Computed values

formula	space group	system	theory	remark	result	measured
PbSiGe2	Pmm2	on the lattice of SnSiGe2	r²SCAN	-	density of states within about 0.2 eV of the Fermi level 0.045 states/eV per atom; shear modulus (Hill average) 38.64 GPa; Young's modulus (Hill average) 98.20 GPa; Poisson's ratio (Hill average) 0.271; longitudinal speed of sound in a polycrystal 4.404 km/s; transverse speed of sound in a polycrystal 2.470 km/s	-
TaP	I41md	+1.6% uniaxial strain along [110], other dimensions held	OFR2	-	calculated band gap 0.00 eV	unstrained TaP (I41md): band gap = 0 eV (metallic, no gap)
monoclinic Ba$_2$BiTaO$_6$	-	-	GW (G0W0 from HSE06)	-	onset of strong absorption (10 per μm) 4.514 eV; reflectance at 589 nm 14.32 %; refractive index at 589 nm 2.218; extinction coefficient at 589 nm 0.000; refractive index at 193 nm 2.819; extinction coefficient at 193 nm 1.256	-
monoclinic Pb$_6$CdSnTe$_8$	P2/m, #10	-	GGA-PBEsol	-	volume 32.3 Å³/atom	-
monoclinic CuAg$_2$O	C2/m, #12	-	r²SCAN	-	volume 13.7 Å³/atom	-
orthorhombic PtPd$_5$Ni$_6$	Pmm2, #25	-	GGA-PBEsol	doubtful	density of states within about 0.4 eV of the Fermi level 1.637 states/eV per atom; spin polarisation near the Fermi level -54.04 %	-
monoclinic Ge$_2$Zn$_2$S$_3$Te	Cm, #8	-	GGA-PBEsol	-	density 5.049 g/cm³; mean distance to the nearest neighbour 2.419 Å; lattice constant a 13.50 Å; lattice constant b 3.820 Å; lattice constant c 6.530 Å; β of the conventional cell 102.6 °	-
monoclinic Sr$_2$VNbO$_6$	C2/m, #12	antiferromagnetic order between adjacent (010) planes	GGA-PBEsol	-	density 5.725 g/cm³; mean distance to the nearest neighbour 2.091 Å	-
monoclinic BaSiP$_2$O$_8$	C2/m, #12	-	BEEF-vdW	-	calculated smallest direct gap 5.780 eV	-
monoclinic InGa$_3$N$_3$Sb	Cm, #8	+2.4% (001) biaxial strain	AM05	-	calculated band gap 0.00 eV	-
stannite Cu2HgSiTe4	I-42m	at 3 GPa	HSE	-	lattice constant a 6.051 Å; lattice constant c 11.70 Å; density 6.714 g/cm³; mean distance to the nearest neighbour 2.552 Å; shortest distance from Te to its first shell of neighbours 2.508 Å; longest distance from Te to its first shell of neighbours 2.798 Å	Cu2HgSiTe4 (tetragonal, I-42m) at ambient pressure: a = 6.095 Å, density = 6.5416 g/cm³ (calculated from X-ray cell)
TiC	P63/mmc	at 4 GPa	r²SCAN	-	change in volume -1.614 %	-